Simulation summary

When GeTe (Fm-3m) is measured, the volume is 27.16 Å³/atom (diffraction). According to PET-OMat-S (machine-learned potential), α-GeTe has a volume of 28.3 Å³/atom.

According to HSE06@PBE, ordered In₀.₁₂₅Ga₀.₈₇₅P₀.₆₂₅As₀.₃₇₅ (Cm) (+2% strain along [010], no Poisson relaxation) (remark: doubtful: the k-mesh, or the interpolation on it, may be too coarse) has a calculated band gap of 1.35 eV.

According to PBE+SOC, a sheet of MoReS4 (+1% uniaxial strain in its plane, at right angles to a shortest lattice vector, other dimensions held) has a density of states within about 0.2 eV of the Fermi level of 0.562 states/eV per atom.

According to GGA-PBEsol, C15 ScAl₂ (Fd-3m) has a shear modulus (Hill average) of 73.63 GPa, a Young's modulus (Hill average) of 174.6 GPa, an elastic constant C11 of 199.2 GPa, an elastic constant C12 of 39.30 GPa, an elastic constant C44 of 69.68 GPa and a Poisson's ratio (Hill average) of 0.186.

At the MACE-MPA-0+D3(BJ) (machine-learned potential) level, ScSn₂BiO₆ (Imm2) (4 GPa) shows a volume of 14.5 Å³/atom.

According to PET-MAD-S 1.6 (machine-learned potential), MgSnGe₂N₄ (Cm) (remark: without LO-TO splitting) has a highest zone-center phonon frequency of 857 cm-1.

According to GGA-PBEsol, TaWMoAs₃ (P3m1) has a volume of 16.3 Å³/atom.

According to GGA-PBE, CaMnS₂ (I4₁/amd) has a lowest optical phonon at the zone centre (negative if imaginary) of 66.80 cm⁻¹.

According to GGA-PBE, ZnSiN2 (R3m) (-2% biaxial strain in the (0001) plane) has a lowest optical phonon at the zone centre (negative if imaginary) of 161.3 cm⁻¹.

Measurements on Ti (P63/mmc) find a shear modulus of 43.8 GPa (293 K, isotropic aggregate) and a Young's modulus of 106 GPa (99.8-99.9% pure). At the GGA-PBE level, face-centered cubic Ti shows a density of states within about 0.2 eV of the Fermi level of 1.636 states/eV per atom, a mean Fermi velocity of 3.565 10⁵ m/s, a shear modulus (Hill average) of 33.15 GPa, a Young's modulus (Hill average) of 90.21 GPa, an elastic constant C11 of 128.3 GPa and an elastic constant C12 of 97.71 GPa.

At the DFT-LDA level, In₂Ga₅As₇ (R3m) (-1% isotropic strain within the (0001) plane) shows an energy relative to the unstrained cell of 2.229 meV/atom and a mean in-plane stress, positive in tension of -1.523 GPa.

At the DFT-LDA level, Hg (P6/mmm) (+1.6% uniaxial strain along [0001]) shows a mean Fermi velocity of 9.686 10⁵ m/s.

According to r²SCAN, YTaO₄ (Cmmm) has a hole mass (harmonic mean over directions) of 2.298 m_e.

According to GGA-PBE, ordered In₀.₂₅Al₀.₇₅As (R3m) (+1.6% isotropic strain within the (0001) plane) has a strain normal to the (0001) plane of -0.783 %.

At the GGA-PBE level, Zr₂Nb₄C₃N₃ (P3m1) shows a lattice constant a of 3.106 Å, a lattice constant c of 16.37 Å, a density of 7.675 g/cm³, a mean distance to the nearest neighbour of 2.227 Å, a shortest distance from Zr to its first shell of neighbours of 2.242 Å and a longest distance from Zr to its first shell of neighbours of 2.349 Å.

According to PBE+D3(BJ), InGaAsSb (Pmm2) has a formation energy of -0.13 eV/atom.